When M-yttrium orthotantalate is calculated with LDA, the computed max. energy gap near E_F is 4.003 eV and the computed energy gap between occupied and unoccupied states is 4.003 eV. Experiment gives YTaO4 (C2/c) a band gap of 5.0 eV (transmittance).
When the neutral point defect Va_{O} (next to 4 La) in rhombohedral La6O12Zr (R-3) (38 atoms/cell) is calculated with r2SCAN+rVV10, the density of states within about 0.4 eV of the Fermi energy is 0.867 states/eV per atom.
When the point defect Cu_{Cr} in tetragonal CoCrGa2Ir2Ti2 (P-4m2) (1/4 substitution) is calculated with r2SCAN, the density of states within about 0.4 eV of the Fermi energy is 0.360 states/eV per atom, the spin polarization near the Fermi level is 17.66 % and the largest on-site spin moment is 3.274 μB.
We ran PET-OMAD-S (machine-learned potential) on Sc5AlN6 (Cmmm) and found that its minimum optical phonon frequency ω_min at the Γ point (imaginary modes negative) is 62.63 cm^-1.
When rhombohedral Al3As5B2 (R3m) is calculated with rev-vdW-DF2, the computed smallest valence-to-conduction band gap at the same k-point is 0.470 eV.
When the point defect C_{O} in ceria (ceric oxide) (6.25% C doping) is calculated with WC, the net spin magnetic moment per cell is 2 μB and the largest on-site spin moment is 0.949 μB.
When trigonal F6NiSr2 (P-3m1) is calculated with mBJ, the largest on-site spin moment is 1.849 μB.
We ran r2SCAN on the point defect Ga_{In} in orthorhombic Al2As3In (Pmn21) (1/4 substitution) and found that its a-axis lattice constant is 4.086 Å, its unit cell dimension b is 12.29 Å, its c-axis lattice parameter is 5.771 Å, its average distance from the impurity site to the 4 nearest atoms is 2.464 Å and its change in average atomic volume is -1.808 %.
We ran MACE-MPA-0 (machine-learned potential) on a neutral N vacancy (site 1 of 4) in In3AlN4 (Pmn21) (32-atom cell, from the pure elements) and found that its formation energy E_f is 0.9 eV.
When a thin film exposing the (100) face of CuNiO2 (approximately 7 Å thick, indexed in the ordered unit cell, with Li on the outermost Cu sites) is calculated with r2SCAN (remark: doubtful), the net magnetic moment μ is 0.1 μB per atom.
We ran HSE03+SOC on the (100) surface of ZrNi2Cu (I4/mmm) (5.7 Å film) and found that its density of states within about 0.2 eV of the Fermi energy is 0.779 states/eV per atom.
We ran HSE06 on ScGe (P21/m) and found that its density of states within about 0.4 eV of the Fermi energy is 0.387 states/eV per atom, its polycrystalline shear modulus in the Voigt-Reuss-Hill approximation is 65.40 GPa, its polycrystalline Young's modulus (Hill) is 160.7 GPa, its ν (Hill average) is 0.228, its isotropic aggregate V_P is 6.014 km/s and its aggregate shear-wave velocity V_S is 3.569 km/s.
When the point defect Al_{Mg} in orthorhombic La4Mg3 (Cmmm) (1/12 substitution) is calculated with HSE06, the substitutional energy is -0.6 eV.
When Sn substituting for As in Sr2Ni2As2N (C2/m) (1 in 8) is calculated with r2SCAN, the a-axis lattice constant is 11.75 Å, the unit cell dimension b is 3.994 Å, the c-axis lattice parameter is 7.100 Å, the average distance from the impurity site to the 3 nearest atoms is 2.522 Å and the change in average atomic volume is 1.903 %.
When the point defect W_{Nb} in cubic MoNb2Ti (Fm-3m) (1/32 substitution) is calculated with HISS, the density of states within about 0.4 eV of the Fermi energy is 1.110 states/eV per atom.
We ran MACE-MPA-0 (machine-learned potential) on orthorhombic Al5NbRu6 (Immm) and found that its mean atomic volume is 14 Å^3/atom.
We ran rSCAN on orthorhombic CdCu2Mg2PtY3 (Amm2) (remark: doubtful: it includes the strain energy of another functional's geometry) and found that its ΔE_f is -0.5 eV atom⁻¹.
We ran r2SCAN on PtCu5 (P2/m) and found that its mean atomic volume is 12 Å^3/atom.
We ran PBEsol on monoclinic CaGa5Ru2 (C2/m) and found that its mean atomic volume is 17 Å^3/atom.
When the neutral point defect Va_{O} (2-fold site) in tetragonal Nb2O6SrTa2 (P4/mmm) (33 atoms per supercell, pure elements as reference) is calculated with SevenNet-0 (machine-learned potential), the formation energy E_f is 5.1 eV.
We ran PBEsol on cubic MnS4Sc2 (Fd-3m) (remark: not the ground state) and found that its computed max. energy gap near E_F is 0.354 eV and its computed energy gap between occupied and unoccupied states is 0.354 eV.
When the (001) surface of Ti3Ni2Si4 (C2/m) (13.6 Å film) is calculated with PBEsol, the E_vac − E_F is 3.9 eV.
We ran PBEsol on Pt4CuSn (C2/m) and found that its ΔE_f is -0.2 eV atom⁻¹.
When orthorhombic Al4In2PSb5 (Aem2) is calculated with N12-SX (remark: doubtful: it includes the strain energy of another functional's geometry), the energy of mixing ΔE_mix (reference states: In6PSb5 and Al6PSb5, both in space group Pmm2) is 1.099 meV per atom.